First-principles data

GaAlAs₂ (space group Cm) by DFT-LDA (remark: doubtful) -> volume 22 Å³/atom
zinc-blende GaP (space group F-43m), Se substituting for P, 1 in 16 by GGA-PBE -> theoretical widest gap near the Fermi level 1.269 eV, theoretical gap between filled and empty levels 0.000 eV; vs experiment: undoped GaP (F-43m): band gap = 2.24 eV (300 K)
MgZnO2 (space group P4/mmm), (110) surface, 10.6 Å film by HSE06@PBE -> theoretical smallest direct gap 4.298 eV; vs experiment: MgZnO2 (alloy, P63mc): band gap = 4.5 eV (film)
Ga₆As₅Sb (space group P1), neutral Cu interstitial defect (Cuᵢ), 24-atom simulation cell by GGA-PBEsol -> theoretical gap between filled and empty levels 0.000 eV
MoHfN₂ (space group P6̄m2), neutral Mo vacancy (V_Mo), 32-atom simulation cell by DFT-LDA -> density of states within about 0.4 eV of the Fermi level 0.455 states/eV per atom
nickel diarsenide, (001) slab, thickness t ≈ 9 Å by GGA-PBEsol -> work function 4.9 eV
Nb₃TaGa₄O₁₆ (space group I4̄2m) by GGA-PBE -> theoretical band gap 1.8 eV
Ba₃Rb (space group P6₃/mmc) by DFT-LDA -> density of states within about 0.4 eV of the Fermi level 1.567 states/eV per atom
B2 CoFe (space group Pm-3m) by GGA-PBEsol -> density of states within about 0.2 eV of the Fermi level 0.727 states/eV per atom, spin polarisation near the Fermi level -60.69 %, largest spin moment on one atom 2.724 μB; vs experiment: ordered moment = 3.05 μB (ordered CsCl type, for Fe, approximate)
Si₄Ge₃Sn (space group P3m1) by WC -> density of states within about 0.4 eV of the Fermi level 0.114 states/eV per atom
Mn₃MgTe₄ (space group P4̄m2), neutral Mn vacancy (V_Mn) (site 1 of 2), 32 atoms per supercell, pure elements as reference by PET-OMat-S (machine-learned potential) (remark: doubtful) -> formation energy 0.8 eV
rock-salt NaBr (space group Fm-3m), (110) surface, 6.3 Å film by AM05 -> ionization energy 5.5 eV
zirconium titanate (space group I4₁md) by PBE0 -> theoretical band gap 4.6 eV; vs experiment: ZrTiO4 (alloy, Pbcn): band gap = 3.65 eV (diffuse reflectance at room temperature)
Ni (space group Fm-3m), Pt substituting for Ni, 1 in 27 by RPBE -> density of states within about 0.4 eV of the Fermi level 1.505 states/eV per atom, spin polarisation near the Fermi level -69.43 %, net spin moment of the cell 17.52 μB, largest spin moment on one atom 0.689 μB
thortveitite (Sc2Si2O7) (space group C2/m) by MACE-MPA-0 (machine-learned potential) -> formation energy -3.3 eV/atom
Y3InN4 (space group Pmmm) by PET-OMAD-S (machine-learned potential) -> formation energy -1.4 eV/atom
cobalt sulfoantimonide (space group P2₁3), S-site Cl (Cl_S), 1 in every 8 substituted by r²SCAN -> lattice constant a 5.852 Å, mean distance from the doped site to its 4 nearest neighbours 2.483 Å, change in volume per atom 1.291 %
Al₄P₃As(010) surface (space group Cm), 3.9-Å-thick slab by GGA-PBEsol -> mean distance to the nearest neighbour 2.314 Å, distance between the film's outermost nuclei 2.666 Å, shortest distance between two atoms 2.296 Å
ScLiTe₄(001) surface (space group P2₁/c), 13.9-Å-thick slab by GGA-PBE -> ionization energy 4.8 eV
MoW(110) surface (space group Cmme), 7.7-Å-thick slab by EAM (force field) -> surface energy 2.8 J/m2
MoReS4, sheet by GGA-PBEsol -> density of states within about 0.4 eV of the Fermi level 0.415 states/eV per atom
Ru, (10-10) film, about 9 Å thick, with Pt for the outermost Ru by GGA-PBE -> density of states within about 0.2 eV of the Fermi level 1.362 states/eV per atom
Li2ScInO4 (space group I-4m2), (100) surface, 8.5 Å film by HSE -> theoretical smallest direct gap 4.361 eV
Pt₂S₂SeTe (space group Pm), Se-site I (I_Se), 1 in every 4 substituted by rVV10 -> density of states within about 0.4 eV of the Fermi level 0.310 states/eV per atom